Calculated properties

Calculations on the Pd-Cu-In-Bi compound PdCuInBi (P3m1) with AM05 yield a calculated band gap of 0.00 eV.
Calculations on the Cr-Rh-Co compound Cr2RhCo (Fm-3m) with LDA yield a calculated band gap of 0.00 eV.
With LDA, we obtain for an atomically thin sheet of MoTe2 (molybdenum telluride) (two layers, turned 180°, Te over a hollow) a calculated smallest direct gap of 1.210 eV.
Calculations on the Ir-Pt compound IrPt (P-6m2) (3 + 3 superlattice) with SCAN yield a density of states within about 0.4 eV of the Fermi level of 1.303 states/eV per atom.
With PBEsol, we obtain for BaO2 (Cmcm) a mean electron mass of 0.87 electron masses.
Calculations on B2 CuPd (1 + 1 superlattice) with r2SCAN (remark: doubtful) yield a density of states within about 0.4 eV of the Fermi level of 0.583 states/eV per atom.
With PBEsol, we obtain for the Co-Rh-Ni-Cu compound CoRhNi2Cu2 (P3m1) (1 + 1 superlattice) a density of 9.870 g/cm³, a mean distance to the nearest neighbour of 2.474 Å, a lattice constant a of 2.536 Å, a lattice constant c of 12.27 Å, a mean distance from Co to its 12 nearest neighbours of 2.499 Å and a mean distance from Rh to its 12 nearest neighbours of 2.563 Å.
Calculations on C2 Cd1 Se2 Ti2 Zn1 (Pmm2) (1 + 1 superlattice) with PET-MAD-S 1.6 (machine-learned potential) yield a bulk modulus of 88 GPa.
Calculations on an atomically thin sheet of Ge1 Sb2 Te4 (two layers, turned 180°, Te over Te) with PBE (remark: doubtful) yield an electron affinity of 4.17 eV.
With LDA, we obtain for KSnSb (potassium tin antimonide) (P6_3mc) a volume of 34.4 Å³ per atom. In experiments on it, the volume is 35.89 Å³/atom (diffraction).
Calculations on In2Ga2P2SbAs (P3m1) (1 + 1 superlattice) with PET-MAD-S 1.6 (machine-learned potential) yield an elastic Debye temperature of 270.9 K.
With PBE+D3(BJ), we obtain for a sheet of HfSSe (two layers, parallel, S over S) a calculated smallest direct gap of 1.562 eV.
With r2SCAN+D3(BJ), we obtain for a sheet of BiSbSe3 (remark: doubtful) an ionization potential of 5.81 eV.
With PBE, we obtain for RuCoZnGe (ruthenium cobalt zinc germanide) (F-43m) a density of states within about 0.4 eV of the Fermi level of 0.474 states/eV per atom.
Calculations on Bi4O4TeS (P4/mmm) (1 + 1 superlattice) with MACE-MPA-0 (machine-learned potential) yield a volume of 19.3 Å³ per atom.
Calculations on an atomically thin sheet of PbSe (lead selenide) (two layers, turned 180°, Pb over Pb) with rev-vdW-DF2 yield a lattice constant a of 4.069 Å, a mean distance to the nearest neighbour of 2.821 Å, a height between the outermost atoms of 5.993 Å and a spacing of the two layers' centres of 4.432 Å.
Calculations on Al2Ga2P3N (Amm2) (1 + 1 superlattice) with PET-OMAD-S (machine-learned potential) yield a volume of 17.6 Å³ per atom.
With HSE06, we obtain for SrH2 (strontium hydride) (Fm-3m) a calculated band gap of 1.67 eV.
With LAK, we obtain for AgTaO3 (silver tantalum oxide) (R-3c) a hole mass (harmonic mean over directions) of 1.856 m_e.
With SevenNet-0 (machine-learned potential), we obtain for TaNbN2 (tantalum niobium nitride) (P-3m1) an energy of formation of -1.02 eV per atom.
Calculations on an atomically thin sheet of Bi2 Se1 Te2 (two layers, turned 180°, Te over Se) with PBEsol yield a calculated smallest direct gap of 0.739 eV.
With LDA, we obtain for Hf3Zr3C2N2 (Pm) (2 + 2 superlattice) an energy of formation of -1.28 eV per atom.
With PBE+D3(BJ), we obtain for an atomically thin sheet of S1 Se1 W1 (two layers, parallel, Se over W) a lattice constant a of 3.218 Å, a mean distance to the nearest neighbour of 2.454 Å, a height between the outermost atoms of 9.524 Å and a spacing of the two layers' centres of 6.262 Å.
With r2SCAN+rVV10, we obtain for an atomically thin sheet of B1 P1 (two layers, turned 180°, B over a hollow) an electron affinity of 4.24 eV.
With HSE06@PBE, we obtain for an atomically thin sheet of GaS (gallium sulfide) (two layers, parallel, S over S) an ionization potential of 6.55 eV.
Calculations on a sheet of InGaS2 (two layers, parallel, S over a hollow) with SCAN (remark: doubtful) yield an ionization potential of 5.87 eV.
Calculations on a sheet of WTe2 (two layers, parallel, Te over Te) with HSE06 (remark: doubtful: the step to a band edge, which was taken from another method's bands, may not hold here) yield an ionization potential of 5.01 eV.
With PBE+D3(BJ), we obtain for an atomically thin sheet of InS (indium sulfide) a lattice constant a of 3.867 Å, a mean distance to the nearest neighbour of 2.533 Å and a height between the outermost atoms of 5.190 Å.
With AM05, we obtain for H7 O1 Zr4 (P-43m) (remark: doubtful) a density of states within about 0.4 eV of the Fermi level of 0.295 states/eV per atom.
Calculations on HgAs2 (I4122) with PBEsol yield a density of states within about 0.4 eV of the Fermi level of 0.184 states/eV per atom.
With PBE+D3, we obtain for a sheet of BiSbSeTe2 (two layers, turned 180°, Te over Se) (remark: doubtful) an ionization potential of 5.71 eV.
Calculations on the Mn-Pt-Ni compound Mn2Pt3Ni3 (Pmmm) with PET-OMat-S (machine-learned potential) yield an energy of formation of -0.28 eV per atom.